rhombohedral K3TeO3F3 in R3 (biaxially strained by +1.5% in the (0001) plane) was studied in DFT (r2SCAN), where its volume per atom equals 17.3 Å³/atom.
Within PET-MAD-S 1.6 (machine-learned potential), AuAg4 in I4/mmm is found to have a volume per atom of 17.5 Å³/atom.
In experiments on unstrained MoN (P63mc), the volume is 10.01 Å³/atom (diffraction). hexagonal molybdenum mononitride in P6_3/mmc (+0.8% strain applied along the [1-100] axis) was studied in hybrid DFT (HSE06), where its volume per atom equals 9.8 Å³/atom.
orthorhombic VFeIr2 in Pmmm was studied in TM, where its volume per atom equals 13.2 Å³/atom.
monoclinic C7H5AtO2 in P2_1 was studied in r2SCAN+rVV10, where its volume per atom equals 11.9 Å³/atom.
Within r2SCAN+rVV10, hexagonal Au2PbGa2 in P6_3/mmc is found to have a volume per atom of 21.2 Å³/atom.
Within DFT-PBEsol, Zn3S2Se in P-4m2 is found to have a volume per atom of 20.3 Å³/atom.
In experiments on Sb2S3 (Pnma), the volume is 24.38 Å³/atom (293 K, diffraction). Within rev-vdW-DF2, stibnite antimony trisulfide in Pnma is found to have a volume per atom of 24.2 Å³/atom.
In experiments on CdSe (P63mc), the volume is 28.05 Å³/atom (diffraction). Within OFR2, rock-salt cadmium selenide is found to have a volume per atom of 22.4 Å³/atom.
Within DFT (r2SCAN), orthorhombic Mg2Pb3S3Se2 in Imm2 (biaxially strained by -1% in the (001) plane) is found to have a volume per atom of 24.1 Å³/atom.
rhombohedral PbSrPBr in R3m (+1% strain applied along the [1-100] axis) was studied in r2SCAN+rVV10, where its volume per atom equals 31.0 Å³/atom.
monoclinic FrRbK2Cl4 in P2/m was studied in hybrid DFT (HSE06), where its volume per atom equals 36.6 Å³/atom.
Within DFT-PBEsol, tetragonal HfTa5Si4 in P4/m is found to have a volume per atom of 15.7 Å³/atom.
rhombohedral In3Al5Sb7As in R3m was studied in DFT (r2SCAN), where its volume per atom equals 30.7 Å³/atom.
Within DFT-PBEsol, rhombohedral Zr2Ta3Cr in R-3m (+2.4% strain applied along the [1-100] axis) is found to have a volume per atom of 18.6 Å³/atom.
Within DFT (r2SCAN), tetragonal VIr2Zn in P4/mmm is found to have a volume per atom of 13.8 Å³/atom.
tetragonal SmTi2FeN in P4/mmm (at 3 GPa) was studied in MACE-MPA-0 (machine-learned potential), where its volume per atom equals 16.5 Å³/atom.
triclinic MnNi4Au in P-1 was studied in SevenNet-l3i5 (machine-learned potential) (remark: not the ground state), where its volume per atom equals 12.4 Å³/atom.
rhombohedral Ti2PtNiSi2 in R3m was studied in PET-OMat-S+D3(BJ) (machine-learned potential), where its volume per atom equals 15.3 Å³/atom.
Within MACE-MPA-0 (machine-learned potential), monoclinic Mn2Co2Al7 in C2/m (biaxially strained by +2% in the (001) plane) is found to have a volume per atom of 13.7 Å³/atom.
In the lab, C20H18 (C2) shows a volume of 9.16 Å³/atom (130 K, diffraction). monoclinic C20H18 in C2 was studied in r2SCAN+D3(BJ), where its volume per atom equals 8.7 Å³/atom.
orthorhombic In3GaAs2Sb2 in Amm2 (biaxially strained by -2% in the (010) plane) was studied in N12, where its volume per atom equals 29.1 Å³/atom.
Mg4Hg2S5Se in P3m1 was studied in DFT (r2SCAN), where its volume per atom equals 24.3 Å³/atom.
monoclinic Cd5SSeTe3 in Cm (biaxially strained by +1.5% in the (001) plane) was studied in DFT-PBEsol, where its volume per atom equals 31.1 Å³/atom.